Simulation summary

Cu2GaBS4 (space group I-4)
functional: HSE06
computed min. direct gap: 3.10 eV
ρ: 4.23 g/cc
energy above the convex hull of competing phases: 9 meV/atom

SrGeTeO<sub>6</sub> (space group P312)
functional: HSE06
computed min. direct gap: 5.36 eV
computed energy gap including spin-orbit interaction: 5.18 eV

Ca<sub>4</sub>Nb<sub>2</sub>O<sub>9</sub> (space group P2<sub>1</sub>/c)
functional: HSE06
computed min. direct gap: 5.07 eV
ρ: 4.25 g/cc
energy above the convex hull of competing phases: -37 meV/atom

Rb<sub>2</sub>Li<sub>2</sub>GeO<sub>4</sub> (space group P-1)
functional: HSE06
computed min. direct gap: 5.47 eV

Na6Ca3U2O12 (space group C2)
functional: HSE06
computed min. direct gap: 3.79 eV

C<sub>4</sub>N<sub>4</sub>Te (space group P2<sub>1</sub>2<sub>1</sub>2<sub>1</sub>)
functional: HSE06
computed min. direct gap: 2.64 eV

TlBiSe2 (space group R-3m)
functional: HSE06
computed min. direct gap: 0.60 eV

CuInSiS<sub>4</sub> (space group I-4)
functional: HSE06
computed min. direct gap: 2.84 eV

Sr2Ti3O8 (space group C2/m)
functional: HSEsol
computed min. direct gap: 4.73 eV
computed energy gap including spin-orbit interaction: 4.56 eV
ρ: 4.42 g/cc
energy above the convex hull of competing phases: 44 meV/atom

Bi<sub>4</sub>GeTe<sub>7</sub> (space group P-3m1)
functional: HSE06+D3
computed min. direct gap: 0.73 eV
ρ: 8.00 g/cc
energy above the convex hull of competing phases: 4 meV/atom
measured: band gap 0.21 eV (powder, temperature dependence of resistivity in the intrinsic region), density 7.638 g/cm³ (trigonal, calculated from X-ray cell)

KTbTe<sub>4</sub> (space group P4/nbm)
functional: HSE06
remark: 4f levels left out
computed min. direct gap: 1.59 eV

MgBe<sub>2</sub>N<sub>2</sub> (space group P-3m1)
functional: HSE06
computed min. direct gap: 6.60 eV

Ca3Mo2O7 (space group Cmc21)
functional: HSE06
computed min. direct gap: 1.64 eV
computed energy gap including spin-orbit interaction: 1.52 eV

CaCuAs (space group P6<sub>3</sub>/mmc)
functional: HSE06
computed min. direct gap: 1.21 eV

Al<sub>2</sub>MoO<sub>6</sub> (space group P4<sub>2</sub>/mnm)
functional: HSE06
computed min. direct gap: 2.34 eV
computed energy gap including spin-orbit interaction: 2.34 eV
ρ: 4.77 g/cc
energy above the convex hull of competing phases: 107 meV/atom

Bi<sub>3</sub>InSe<sub>6</sub> (space group R3m)
functional: HSE06
computed min. direct gap: 0.97 eV